DFT results

Compound; Space group; Case; Functional; Result; expt.
GeSi2O6; C222; -0.8% uniaxial strain along [001]; PBEsol; "a-axis lattice constant 5.187 angstrom; b lattice parameter 9.122 angstrom; unit-cell parameter c 5.649 angstrom; ρ_calc 2.793 g/cc; mean nearest-neighbour (NN) spacing 1.639 angstrom; mean lateral strain ε_lat 0.353 %"; -
BP (boron monophosphide); P-6m2, No. 187; -; rev-vdW-DF2; "a-axis lattice constant 3.213 angstrom; unit-cell parameter c 7.111 angstrom; ρ_calc 2.183 g/cc; mean nearest-neighbour (NN) spacing 1.855 angstrom; smallest separation between any boron atom and another atom 1.855 angstrom"; BP (sphalerite, F-43m): density 2.89 g/cm³ (300 K, pycnometry)
Ba2ZnBi2; Ibam, No. 72; biaxially strained by -3% in the (010) plane; PBE; "a-axis lattice constant 7.159 angstrom; b lattice parameter 14.75 angstrom; unit-cell parameter c 6.979 angstrom; ρ_calc 6.834 g/cc; mean nearest-neighbour (NN) spacing 3.066 angstrom; minimum distance from Zn to its nearest neighbors 2.861 angstrom"; Ba2ZnBi2 (Ibam): a = 7.28, b = 14.325, c = 7.089 Å (200 K, diffraction, on the paper's own axes)
SiGeO4; P2_1, No. 4; -; PBEsol; "a-axis lattice constant 4.982 angstrom; b lattice parameter 8.435 angstrom; unit-cell parameter c 5.103 angstrom; ρ_calc 2.921 g/cc; mean nearest-neighbour (NN) spacing 1.640 angstrom"; -
anatase titania; -; biaxially strained by -1.2% in the (001) plane; PBE; "a-axis lattice constant 3.757 angstrom; unit-cell parameter c 9.894 angstrom; ρ_calc 3.798 g/cc; mean nearest-neighbour (NN) spacing 1.932 angstrom; minimum distance from Ti to its nearest neighbors 1.932 angstrom; longest Ti bond length in the first coordination shell 2.020 angstrom"; "unstrained TiO2 (C5 (anatase) type, I41/amd): a = 3.76, c = 9.45 Å; unstrained TiO2 (anatase, I41/amd): density 3.9 g/cm³ (specific gravity)"
MgZnO2; P3m1, No. 156; P = 5 GPa; PBEsol; "a-axis lattice constant 3.237 angstrom; unit-cell parameter c 5.046 angstrom; ρ_calc 4.413 g/cc; mean nearest-neighbour (NN) spacing 1.951 angstrom; minimum distance from Zn to its nearest neighbors 1.960 angstrom; longest Zn bond length in the first coordination shell 1.963 angstrom"; -
Ni6GeSi; P4/mmm, No. 123; biaxially strained by -1% in the (001) plane; PBEsol; "a-axis lattice constant 3.459 angstrom; unit-cell parameter c 7.063 angstrom; ρ_calc 8.899 g/cc; mean nearest-neighbour (NN) spacing 2.442 angstrom; minimum distance from Si to its nearest neighbors 2.440 angstrom; longest Si bond length in the first coordination shell 2.446 angstrom"; -
MoSb2; Pnnm, No. 58; biaxially strained by +0.8% in the (001) plane; PBEsol; "a-axis lattice constant 6.342 angstrom; b lattice parameter 6.922 angstrom; ρ_calc 8.217 g/cc; mean nearest-neighbour (NN) spacing 2.707 angstrom; minimum distance from Sb to its nearest neighbors 2.707 angstrom"; -
LiRhAl2; Fm-3m, No. 225; -; PBEsol; "a-axis lattice constant 6.002 angstrom; ρ_calc 5.033 g/cc; mean nearest-neighbour (NN) spacing 2.599 angstrom"; a = 5.977 Å (diffraction)
Na2PdC2; P-3m1, No. 164; biaxially strained by -1.2% in the (0001) plane; PBEsol; "a-axis lattice constant 4.405 angstrom; unit-cell parameter c 5.217 angstrom; ρ_calc 3.341 g/cc; mean nearest-neighbour (NN) spacing 1.940 angstrom; minimum distance from C to its nearest neighbors 1.269 angstrom; longest C bond length in the first coordination shell 1.269 angstrom"; unstrained Na2PdC2 (P-3m1): a = 4.464 Å (powder diffraction)
SrCa2F6; P-3m1, No. 164; biaxially strained by -1.2% in the (0001) plane; PBEsol; "a-axis lattice constant 3.874 angstrom; unit-cell parameter c 9.677 angstrom; ρ_calc 3.721 g/cc; mean nearest-neighbour (NN) spacing 2.353 angstrom; minimum distance from F to its nearest neighbors 2.326 angstrom; longest F bond length in the first coordination shell 2.750 angstrom"; -
YAlSe3; Pm-3m, No. 221; P = 2.5 GPa; PBEsol; "a-axis lattice constant 4.787 angstrom; ρ_calc 5.340 g/cc; mean nearest-neighbour (NN) spacing 2.592 angstrom; Se-site bond length averaged over the 2 nearest neighbours 2.394 angstrom"; -
LiNiHf2F11; C2/m, No. 12; -; PBE+U; "a-axis lattice constant 8.859 angstrom; b lattice parameter 6.619 angstrom; unit-cell parameter c 7.778 angstrom; β (conventional cell) 116.9 °"; -
WReS2Se2; P-6m2; -; rev-vdW-DF2; "a-axis lattice constant 3.175 angstrom; unit-cell parameter c 12.95 angstrom; ρ_calc 8.701 g/cc; mean nearest-neighbour (NN) spacing 2.483 angstrom"; -
EuTiO3 (europium titanium oxide); I4/mcm, No. 140; -; PBEsol; "a-axis lattice constant 5.429 angstrom; unit-cell parameter c 7.849 angstrom; ρ_calc 7.116 g/cc; mean nearest-neighbour (NN) spacing 2.065 angstrom"; "a = 5.519, c = 7.816 Å (tetragonal perovskite, 100 K, high-resolution powder x-ray diffraction); EuTiO3 (perovskite type, Pm-3m): density 6.952 g/cm³ (X-ray cell volume)"
Fe3Zn6Al4; P6_3/mmc, No. 194; -; PBE; "a-axis lattice constant 7.305 angstrom; unit-cell parameter c 8.077 angstrom"; -